* BaV2(P2O7)2 [P-1], (001) surface, ending in O over PO, from the bulk band edges: HSE06 hybrid DFT valence band maximum below the vacuum level 8.9 eV
* Bi<sub>4</sub>MgO<sub>8</sub> [P-1], (1 0 -1) face, top layer Bi, then O, from the bulk band edges: HSE06 hybrid DFT valence band maximum below the vacuum level 4.8 eV
* MgCo2S4 [Fd-3m], (110) surface, ending in MgCoS2 over S, from the bulk band edges: r2SCAN meta-GGA valence band maximum below the vacuum level 5.7 eV
* AgF<sub>5</sub>Hf [Immm], (0 0 1) face, top layer F, then AgHfF<sub>3</sub>, from the bulk band edges: r2SCAN meta-GGA valence band maximum below the vacuum level 7.3 eV
* LaCuMnSe3 [P21/m], (001) surface, ending in Se over MnSe, from the bulk band edges: HSE06 hybrid DFT valence band maximum below the vacuum level 5.7 eV
* SrV3O8 [C2/m], (101) surface, ending in 2 O over 2 O and V, from the bulk band edges: HSE06 hybrid DFT valence band maximum below the vacuum level 7.6 eV
* C<sub>3</sub>Ca<sub>3</sub>IrN<sub>3</sub> [P6<sub>3</sub>/m], (10-10) face, top layer N, then Ca, from the bulk band edges: r2SCAN meta-GGA valence band maximum below the vacuum level 3.4 eV
* 10H-silicon carbide [P3m1], (10-10) face, top layer Si<sub>2</sub>C<sub>2</sub> (out of Si<sub>3</sub>C<sub>3</sub>), then Si<sub>4</sub>C<sub>4</sub>, from the bulk band edges: r2SCAN meta-GGA valence band maximum below the vacuum level 5.8 eV; vs experiment: SiC (phase not stated): ionisation energy 6.46 eV (p-type; sum of electron affinity and band gap)
* Ba<sub>2</sub>CaH<sub>6</sub>O<sub>16</sub>P<sub>4</sub> [P2<sub>1</sub>/c], (0 1 0) face, top layer H, then O, O, PO and H, from the bulk band edges: r2SCAN meta-GGA valence band maximum below the vacuum level 7.4 eV
* Al<sub>2</sub>Ge<sub>2</sub>O<sub>7</sub> [P2<sub>1</sub>/c], (1 0 0) face, top layer O, then Al, from the bulk band edges: HSE06 hybrid DFT valence band maximum below the vacuum level 9.9 eV
* 3R beta-CuSCN [R3m], (10-10) surface, ending in CuSCN over CuSCN, from the bulk band edges: r2SCAN meta-GGA valence band maximum below the vacuum level 5.0 eV; vs experiment: CuSCN (3-layer polytype, R3m): ionisation energy 5.72 eV (film, nanostructure, synchrotron photoemission)
* Sm(IO3)3·2H2O [P-1], (010) surface, ending in half a plane of O over half a plane of H, O, 2 H, half a plane of O and IO, from the bulk band edges: HSE06 hybrid DFT (remark: 4f levels left out) valence band maximum below the vacuum level 8.7 eV
* CsSCN (cesium thiocyanate) [Pnma], (0 0 1) face, top layer S, then Cs, from the bulk band edges: r2SCAN+rVV10 valence band maximum below the vacuum level 5.7 eV
* beta-calcium tetraborate, (1 0 0) face, top layer CaO, then B, from the bulk band edges: HSE06 hybrid DFT valence band maximum below the vacuum level 6.4 eV
* defect chalcopyrite zinc gallium selenide [I-4], (1 1 0) face, top layer half a plane of GaSe<sub>2</sub>, then Se, from the bulk band edges: r2SCAN meta-GGA valence band maximum below the vacuum level 6.6 eV
* β-Sn2P2O7 [P-1], (001) surface, ending in Sn over O, from the bulk band edges: r2SCAN meta-GGA valence band maximum below the vacuum level 6.5 eV
* O<sub>5</sub>VY<sub>2</sub> [C2/c], (0 0 1) face, top layer YO, then O, from the bulk band edges: r2SCAN+U valence band maximum below the vacuum level 3.6 eV
* AgSrTe<sub>3</sub>Y [Cmcm], (0 1 1) face, top layer Ag, then Te, from the bulk band edges: HSE06 hybrid DFT valence band maximum below the vacuum level 5.5 eV
* GeO<sub>6</sub>Se<sub>2</sub> [P2<sub>1</sub>/c], (0 1 0) face, top layer O, then O, Se, O and Ge, from the bulk band edges: r2SCAN meta-GGA valence band maximum below the vacuum level 9.6 eV
* Na3OCl [Pm-3m], (110) surface, ending in half a plane of Na over NaOCl, from the bulk band edges: r2SCAN meta-GGA valence band maximum below the vacuum level 3.1 eV
* Ba<sub>3</sub>Mn<sub>2</sub>O<sub>9</sub>Pt [R-3m], (10-14) face, top layer half a plane of Mn<sub>2</sub>O<sub>2</sub>, then 2 O, from the bulk band edges: r2SCAN+U valence band maximum below the vacuum level 5.8 eV
* CuOTeY [P4/nmm], (1 0 1) face, top layer Te, then CuO, from the bulk band edges: HSE06 hybrid DFT valence band maximum below the vacuum level 5.2 eV
* half-Heusler CoSnTa [F-43m], (1 1 0) face, top layer CoSnTa, then CoSnTa, from the bulk band edges: HSE06 hybrid DFT valence band maximum below the vacuum level 5.2 eV
* AlGaN<sub>2</sub> [P3m1], (11-20) face, top layer AlGaN2, then AlGaN2, from the bulk band edges: r2SCAN meta-GGA valence band maximum below the vacuum level 6.0 eV